Calculated properties

tetragonal ordered Hf$_{0.5}$Zr$_{0.5}$O$_{2}$ [No. 125] by PET-OMAD-S (machine-learned potential) -> volume 10.9 Å³/atom
α-sodium disulfide, under uniaxial strain of -1% in the [1$\bar{1}$00] direction by PBE -> mean electron effective mass 0.38 m_e
tetragonal VCoNiSi$_{6}$ [No. 107], +3% isotropic strain within the (001) plane by MACE-MPA-0 (machine-learned potential) -> energy relative to the unstrained cell 11.39 meV/atom, mean in-plane stress, positive in tension 4.556 GPa
monoclinic Cu$_{3}$PS$_{2}$Se$_{2}$ [No. 5], [100], [010] shear strain component = +6.75% by r2SCAN -> energy relative to the unstrained cell 12.37 meV/atom, shear stress 3.104 GPa
tetragonal CeFeCoGe$_{2}$ [No. 119] by PBEsol -> lattice constant a 3.998 Å, lattice constant c 9.895 Å, density 8.404 g/cm³, mean distance to the nearest neighbour 2.477 Å, shortest distance from Ce to its first shell of neighbours 3.111 Å, longest distance from Ce to its first shell of neighbours 3.180 Å
rhombohedral silicon carbide [No. 166], under uniaxial strain of -1.6% in the [11$\bar{2}$0] direction by PBE -> lattice constant a 3.091 Å, lattice constant c 16.05 Å, density 3.038 g/cm³, mean distance to the nearest neighbour 1.753 Å, shortest distance from C to its first shell of neighbours 1.610 Å, longest distance from C to its first shell of neighbours 1.610 Å; vs measured: unstrained SiC (α (hexagonal), P63mc): density 3.211 g/cm³
Hf2Zr2CN3 [R3m], +2% uniaxial strain along [0001] by PBEsol -> lattice constant a 3.203 Å, lattice constant c 32.21 Å, density 10.33 g/cm³, mean distance to the nearest neighbour 2.263 Å, shortest distance from Hf to its first shell of neighbours 2.234 Å, longest distance from Hf to its first shell of neighbours 2.318 Å
tetragonal ordered Sc$_{0.5}$In$_{0.5}$N [No. 123] by PBE -> formation energy -0.92 eV/atom
ordered GaTe$_{0.5}$Se$_{0.5}$, two-dimensional structure, uniaxially strained by +3% along a shortest lattice vector by r2SCAN -> calculated smallest direct gap 1.602 eV
hexagonal Ba$_{3}$AlPO$_{7}$ [No. 186] by r2SCAN -> volume 17.6 Å³/atom
orthorhombic GaAlNP [No. 25] by LDA (remark: doubtful) -> density of states within about 0.2 eV of the Fermi level 0.045 states/eV per atom
tetragonal lead titanate [No. 99], under uniaxial strain of +3% in the [110] direction by GW (G₀W₀@LDA) -> calculated band gap 3.07 eV
hexagonal IrPtAu$_{2}$ [No. 187] by LDA -> density 20.82 g/cm³, mean distance to the nearest neighbour 2.752 Å, lattice constant a 2.752 Å, lattice constant c 9.496 Å, mean distance from the Ir site to its 12 nearest neighbours 2.797 Å
monoclinic ZnSn$_{2}$GeO$_{4}$ [No. 8] by MACE-MPA-0 (machine-learned potential) -> volume 17.0 Å³/atom
trigonal platinum disulfide [No. 164] by GFN1-xTB (tight binding) -> volume 16.1 Å³/atom; vs measured: volume 18.26 Å³/atom (diffraction)
tetragonal Pb$_{3}$ZrNb$_{2}$O$_{9}$ [No. 99] by PBEsol -> lattice constant a 4.079 Å, lattice constant c 12.29 Å, density 8.464 g/cm³, mean distance to the nearest neighbour 2.144 Å, shortest distance from O to its first shell of neighbours 1.961 Å, longest distance from O to its first shell of neighbours 2.187 Å
Li2Cl3 [R-3c] by AM05 -> calculated band gap 0.00 eV
orthorhombic ZrTi$_{2}$NiSi$_{4}$ [No. 25] by r2SCAN -> volume 14.9 Å³/atom
trigonal CaZn$_{2}$S$_{2}$Se [No. 156] by PET-OMat-S+D3(BJ) (machine-learned potential) -> formation energy -1.10 eV/atom
antiperovskite Sc$_{3}$InB [No. 221], under 6 GPa by MS2 -> calculated band gap 0.00 eV
GeSi3 [C2], -3% biaxial strain in the (001) plane by PBE -> energy relative to the unstrained cell 20.29 meV/atom, mean in-plane stress, positive in tension -4.904 GPa
rhombohedral Li$_{2}$NbBiO$_{6}$ [No. 146], under uniaxial strain of +1% in the [0001] direction by LDA -> mean transverse strain -0.096 %
tetragonal AuCu$_{2}$ [No. 139], under uniaxial strain of -0.5% in the [110] direction by PBEsol -> volume 13.3 Å³/atom
orthorhombic PtCoSi$_{2}$ [No. 26], +2.4% strain along the [100] axis, no transverse cell relaxation by PBE -> mean distance to the nearest neighbour 2.321 Å, shortest distance from Co to its first shell of neighbours 2.289 Å, longest distance from Co to its first shell of neighbours 2.909 Å
hexagonal Mg$_{2}$PtCd [No. 194] by PBEsol -> calculated band gap 0.00 eV
c-Zr3N4 [I-43d] by PBE -> calculated band gap 0.82 eV; vs measured: band gap 1.6 eV (cubic (c-Zr3N4))
SbTiNbO6 [P-1], -1% biaxial strain in the (001) plane by PET-MAD-S 1.6 (machine-learned potential) -> volume 12.1 Å³/atom
monoclinic WSTe [No. 8], under uniaxial strain of -1.6% in the [100] direction by PET-OMAD-S+D3(BJ) (machine-learned potential) -> volume 20.0 Å³/atom
trigonal ordered Cd$_{0.5}$Mg$_{0.5}$S$_{0.5}$Te$_{0.5}$ [No. 156] by PBE (remark: doubtful: it includes the strain energy of another functional's geometry) -> formation energy -0.75 eV/atom
hexagonal ordered Si$_{0.5}$Ge$_{0.5}$ [No. 194], cell parameters taken from SiSn by revPBE -> calculated band gap 0.00 eV; vs measured: Si0.5Ge0.5 (alloy, amorphous): optical gap 1.45 eV (film, hydrogenated a-Si,Ge:H, about 50 at.% Ge, glow discharge, Tauc plot)
tetragonal Ti$_{3}$TaNb$_{4}$Ru$_{8}$ [No. 99] by PET-OMat-S (machine-learned potential) (remark: without LO-TO splitting) -> highest zone-center phonon frequency 284 cm-1
orthorhombic SrPbZr$_{2}$O$_{6}$ [No. 25] by PBE (remark: doubtful) -> mean electron effective mass 1.24 m_e